When Se₄SnZr (space group #10) is calculated with r2SCAN+rVV10, the ΔH_f is -0.94 eV per atom. When GaS₃Tm₄ (space group #139) is calculated with r2SCAN+rVV10, the ΔH_f is -1.93 eV per atom. We ran DFT (r2SCAN) on BFe₆Ga₂ (space group #225) and found that its ΔH_f is -0.02 eV per atom. We ran HSE06+D3 on AgCdCuSiTe₄ (space group #82) and found that its ΔH_f is -0.20 eV per atom. We ran r2SCAN+rVV10 on MgS₂Zn (space group #33) and found that its ΔH_f is -1.30 eV per atom. We ran r2SCAN+rVV10 on GeTe₂ (space group #122) and found that its ΔH_f is -0.02 eV per atom. We ran DFT (r2SCAN) on CuHfIr (space group #74) and found that its ΔH_f is -0.58 eV per atom. When Gadox (Gd₂O₂S) is calculated with r2SCAN+rVV10, the ΔH_f is -3.48 eV per atom. Experimentally, it has a formation enthalpy of -1744 kJ/mol (powder, average of compiled experimental values). When AgN₃₆W₁₇Zn₁₈ (space group #187) is calculated with DFT (r2SCAN), the ΔH_f is -0.32 eV per atom. When NbTi₃₅ (space group #187) is calculated with DFT (r2SCAN), the ΔH_f is 0.03 eV per atom. We ran DFT (r2SCAN) on RbCdAuS2 (space group Pcca) and found that its ΔH_f is -0.86 eV per atom. When Sc2NbNi9 (space group P4/mmm) is calculated with DFT (r2SCAN), the ΔH_f is -0.36 eV per atom. When Ge₃La₂MgRh₄ (space group #115) is calculated with DFT (r2SCAN), the ΔH_f is -0.89 eV per atom. We ran DFT (r2SCAN) on Cu₇Mn₁₁O₂₄ (space group #1) and found that its ΔH_f is -1.65 eV per atom. When Ag₂Li₂Zn (space group #166) is calculated with r2SCAN+rVV10, the ΔH_f is -0.15 eV per atom. When ErO₉Ta₃ (space group #11) is calculated with DFT (r2SCAN), the ΔH_f is -3.32 eV per atom. When hexagonal Pd₂Si is calculated with DFT (r2SCAN), the ΔH_f is -0.68 eV per atom. When it is measured, the formation enthalpy is -240 kJ/mol (298 K). We ran DFT (r2SCAN) on Ge₂O₇Y₂ (space group #12) and found that its ΔH_f is -2.83 eV per atom. When Co₂Ga₄Tc (space group #166) is calculated with DFT (r2SCAN), the ΔH_f is -0.14 eV per atom. We ran DFT (r2SCAN) on Tm2Sn2O7 (space group Fd-3m) and found that its ΔH_f is -2.88 eV per atom. We ran DFT (r2SCAN) on Ir₂MoTi₃ (space group #65) and found that its ΔH_f is -0.81 eV per atom. We ran hybrid DFT (HSE06) on Zn2GaO2N (space group Cmc21) and found that its ΔH_f is -1.20 eV per atom. When Zn2FeGaTi2(PO4)6 (space group R3) is calculated with r2SCAN+U, the ΔH_f is -2.50 eV per atom. When tetragonal MoO₆Sr₂Zn is calculated with DFT (r2SCAN), the ΔH_f is -2.60 eV per atom. When OSeSrZn (space group #186) is calculated with hybrid DFT (HSE06), the ΔH_f is -1.91 eV per atom. When Zr5C3Sb2 (space group R-3m) is calculated with DFT (r2SCAN), the ΔH_f is -0.93 eV per atom. We ran r2SCAN+rVV10 on AcO₃V (space group #221) and found that its ΔH_f is -3.36 eV per atom. We ran DFT (r2SCAN) on A15 Nb₃Te and found that its ΔH_f is -0.23 eV per atom. When C₁₆SiV₄₀ (space group #1) (no spin) is calculated with DFT (r2SCAN), the ΔH_f is -0.43 eV per atom. We ran hybrid DFT (HSE06) on cubic O₇V₂Zr (space group #205) and found that its ΔH_f is -2.80 eV per atom. We ran DFT (r2SCAN) on perovskite CrErO₃ and found that its ΔH_f is -3.26 eV per atom. When TlCu2O2 (space group Pbcm) is calculated with DFT (r2SCAN), the ΔH_f is -0.62 eV per atom.